Computed values

At the r2SCAN level, Hf2CN (R-3m, no. 166) shows a ΔH_f of -1.56 eV/atom.
According to PBEsol, SrSnGe2 (P4/mmm, no. 123) has a ΔH_f of -0.29 eV/atom.
At the rev-vdW-DF2 level, GeTe3I2 (P-3m1, no. 164) shows a ΔH_f of -0.12 eV/atom.
According to rev-vdW-DF2, LiMgN (F-43m, no. 216) has a ΔH_f of -0.77 eV/atom.
According to r2SCAN, LaScO3 (Imma, no. 74) has a ΔH_f of -3.82 eV/atom.
According to r2SCAN, TlAg4Te3 (P4/mmm, no. 123) has a ΔH_f of -0.14 eV/atom.
According to r2SCAN+rVV10, KInCl2 (Fm-3m, no. 225) has a ΔH_f of -1.59 eV/atom.
At the r2SCAN level, OsBe2 (P63/mmc) shows a ΔH_f of -0.28 eV/atom.
When Ag3Sn (Pmmn) is measured, the formation enthalpy is -18.8 kJ/mol (extrapolated from measurements at 327 to 427 K, at 298 K, by electromotive force measurements). According to r2SCAN, Ag3Sn (P63/mmc) has a ΔH_f of 0.02 eV/atom.
At the r2SCAN level, LuAlF6 (C2/m, no. 12) shows a ΔH_f of -4.10 eV/atom.
According to r2SCAN+rVV10, LaBiO2Se (P4/mmm, no. 123) has a ΔH_f of -2.25 eV/atom.
At the r2SCAN+rVV10 level, KLiBe2F6 (C2/c, no. 15) shows a ΔH_f of -3.41 eV/atom.